{"formula": "HfMoC", "sg": "#156", "xc": "DFT (PBE)", "density of states within about 0.2 eV of the Fermi energy [states/eV per atom]": 0.660, "average Fermi velocity [10⁵ m/s]": 2.095, "isotropically averaged Drude plasma energy [eV]": 2.208, "ω_p (basal plane) [eV]": 2.300, "c-axis unscreened plasma energy [eV]": 2.014, "bulk resistivity × MFP, directional mean [10⁻¹⁶ Ω m²]": 21.14}
{"formula": "BaTiS3", "sg": "P63/mmc", "xc": "DFT-LDA", "density of states within about 0.2 eV of the Fermi energy [states/eV per atom]": 0.275}
{"formula": "B1 indium arsenide", "xc": "PBEsol+SOC", "density of states within about 0.2 eV of the Fermi energy [states/eV per atom]": 0.571, "average Fermi velocity [10⁵ m/s]": 8.015}
{"formula": "MnCoPdNi", "sg": "Pmmm", "xc": "r2SCAN meta-GGA", "density of states within about 0.2 eV of the Fermi energy [states/eV per atom]": 0.521, "average Fermi velocity [10⁵ m/s]": 4.713, "spin polarisation of the electronic states near the Fermi level [%]": -47.09, "maximum local spin moment [μB]": 3.791}
{"formula": "RuIrCu2Al5", "sg": "Pmm2", "xc": "DFT (PBE)", "density of states within about 0.2 eV of the Fermi energy [states/eV per atom]": 0.657, "spin polarisation of the electronic states near the Fermi level [%]": -21.42, "maximum local spin moment [μB]": 0.567}
{"formula": "orthorhombic PtSi", "sg": "Pnma", "xc": "DFT (PBE)", "density of states within about 0.2 eV of the Fermi energy [states/eV per atom]": 0.232}
{"formula": "Mn₆GaBi", "sg": "#187", "xc": "DFT (PBEsol)", "density of states within about 0.2 eV of the Fermi energy [states/eV per atom]": 0.952, "spin polarisation of the electronic states near the Fermi level [%]": -1.67, "maximum local spin moment [μB]": 1.994}
{"formula": "HgTiPt₂", "sg": "#225", "xc": "DFT (PBEsol)", "density of states within about 0.2 eV of the Fermi energy [states/eV per atom]": 0.684, "average Fermi velocity [10⁵ m/s]": 4.610, "elastic constant C11 [GPa]": 173.9, "elastic constant C12 [GPa]": 209.8, "elastic constant C44 [GPa]": 52.70}
{"formula": "LaBiFe₂O₆", "sg": "#146", "case": "spin-restricted", "xc": "r2SCAN meta-GGA", "density of states within about 0.2 eV of the Fermi energy [states/eV per atom]": 1.265, "total energy with respect to the ferromagnetically initialised solution [meV per Fe atom]": 1135}
{"formula": "Zr₂Ta₃C₅", "sg": "#12", "xc": "DFT (PBE)", "density of states within about 0.2 eV of the Fermi energy [states/eV per atom]": 0.291}
{"formula": "TaPbCSn", "sg": "#156", "xc": "rev-vdW-DF2", "density of states within about 0.2 eV of the Fermi energy [states/eV per atom]": 0.928}
{"formula": "WMoSi₂C₄", "sg": "#156", "case": "-0.5% isotropic strain within the (0001) plane", "xc": "DFT-LDA", "density of states within about 0.2 eV of the Fermi energy [states/eV per atom]": 0.396}
{"formula": "NbTi₃Si₂Ge₂", "sg": "#47", "case": "+2% axial strain in the [001] direction", "xc": "r2SCAN meta-GGA", "density of states within about 0.2 eV of the Fermi energy [states/eV per atom]": 0.560, "elastic strain energy [meV/atom]": 2.958, "uniaxial tensile stress (negative in compression) [GPa]": 2.754}
{"formula": "Pb3Si", "sg": "P3m1", "xc": "PBE+D3", "density of states within about 0.2 eV of the Fermi energy [states/eV per atom]": 0.341, "VRH shear modulus G [GPa]": 10.29, "Young's modulus (Voigt–Reuss–Hill average) [GPa]": 27.49, "elastic constant C11 [GPa]": 40.68, "elastic constant C12 [GPa]": 20.18, "elastic constant C13 [GPa]": 19.35}
{"formula": "ZrFePdSi₂", "sg": "#119", "xc": "DFT (PBE)", "density of states within about 0.2 eV of the Fermi energy [states/eV per atom]": 0.550}
{"formula": "Cd₃S₂Se", "sg": "#139", "xc": "DFT-LDA", "remark": "doubtful", "density of states within about 0.2 eV of the Fermi energy [states/eV per atom]": 0.108}
{"formula": "TaZrCN", "sg": "#25", "case": "4 GPa", "xc": "DFT (PBE)", "density of states within about 0.2 eV of the Fermi energy [states/eV per atom]": 0.768, "average Fermi velocity [10⁵ m/s]": 3.055}
{"formula": "RuIrNiAl", "sg": "R3m", "xc": "r2SCAN meta-GGA", "density of states within about 0.2 eV of the Fermi energy [states/eV per atom]": 1.110}
{"formula": "Fe₃Co₅", "sg": "#25", "case": "+1.5% axial strain in the [001] direction", "xc": "DFT-LDA", "density of states within about 0.2 eV of the Fermi energy [states/eV per atom]": 1.052, "spin polarisation of the electronic states near the Fermi level [%]": -68.43, "maximum local spin moment [μB]": 2.636}
{"formula": "MoSb", "sg": "#194", "case": "constrained to the CrSb lattice", "xc": "DFT (PBE)", "density of states within about 0.2 eV of the Fermi energy [states/eV per atom]": 1.144, "average Fermi velocity [10⁵ m/s]": 3.093, "maximum local spin moment [μB]": 0.000}
{"formula": "rock-salt niobium nitride", "xc": "DFT-LDA", "density of states within about 0.2 eV of the Fermi energy [states/eV per atom]": 0.456, "average Fermi velocity [10⁵ m/s]": 8.705}
{"formula": "GeSi3C3Sn", "sg": "Cm", "case": "+2.25% biaxial strain in the (001) plane", "xc": "r2SCAN+D3(BJ)", "density of states within about 0.2 eV of the Fermi energy [states/eV per atom]": 0.032}
{"formula": "L10 NiZn", "sg": "#123", "xc": "DFT (PBE)", "density of states within about 0.2 eV of the Fermi energy [states/eV per atom]": 0.310, "average Fermi velocity [10⁵ m/s]": 7.539, "VRH shear modulus G [GPa]": 60.99, "Young's modulus (Voigt–Reuss–Hill average) [GPa]": 160.8, "elastic constant C11 [GPa]": 224.9, "elastic constant C12 [GPa]": 83.92}
{"formula": "nickel (Ni)", "sg": "#225", "xc": "DFT (PBEsol)", "density of states within about 0.2 eV of the Fermi energy [states/eV per atom]": 1.639, "average Fermi velocity [10⁵ m/s]": 2.905, "spin polarisation of the electronic states near the Fermi level [%]": -79.15, "VRH shear modulus G [GPa]": 108.8, "Young's modulus (Voigt–Reuss–Hill average) [GPa]": 282.1, "elastic constant C11 [GPa]": 320.1, "experimental value": "shear modulus = 77 GPa, Young's modulus = 210 GPa (fcc), C11 = 261.4 GPa (single crystal, 4 K, 10 MHz pulse-echo)"}
{"formula": "RuNiPt₂", "sg": "#123", "xc": "DFT (PBE)", "density of states within about 0.2 eV of the Fermi energy [states/eV per atom]": 1.399, "average Fermi velocity [10⁵ m/s]": 2.551, "spin polarisation of the electronic states near the Fermi level [%]": -24.83, "maximum local spin moment [μB]": 0.389}
{"formula": "Pd₂Ni₂SiGe₃", "sg": "#6", "case": "-1.5% isotropic strain within the (001) plane", "xc": "DFT (PBEsol)", "density of states within about 0.2 eV of the Fermi energy [states/eV per atom]": 0.315, "elastic strain energy [meV/atom]": 4.442, "average of the two in-plane principal stresses (tension taken as positive) [GPa]": -3.315}
{"formula": "Al2PSb", "sg": "P4/mmm", "case": "at 1.5 GPa", "xc": "optB88-vdW", "density of states within about 0.2 eV of the Fermi energy [states/eV per atom]": 0.544}
{"formula": "K₂Al₃Ga₃", "sg": "#160", "xc": "PW91", "density of states within about 0.2 eV of the Fermi energy [states/eV per atom]": 0.272}
{"formula": "ZrFe₂C", "sg": "#225", "case": "constrained to the TiFe₂C lattice", "xc": "DFT (PBE)", "remark": "doubtful", "density of states within about 0.2 eV of the Fermi energy [states/eV per atom]": 0.071}
{"formula": "tantalum diselenide (TaSe₂)", "sg": "#166", "xc": "DFT-LDA", "density of states within about 0.2 eV of the Fermi energy [states/eV per atom]": 0.531, "average Fermi velocity [10⁵ m/s]": 5.295}
{"formula": "NiSi2", "sg": "Fm-3m", "case": "+1.5% uniaxial strain along [001]", "xc": "rSCAN", "density of states within about 0.2 eV of the Fermi energy [states/eV per atom]": 0.271, "average Fermi velocity [10⁵ m/s]": 7.177}
{"formula": "silver copper sulfide (AgCuS)", "sg": "#129", "case": "12 GPa", "xc": "DFT-LDA", "remark": "doubtful", "density of states within about 0.2 eV of the Fermi energy [states/eV per atom]": 0.071}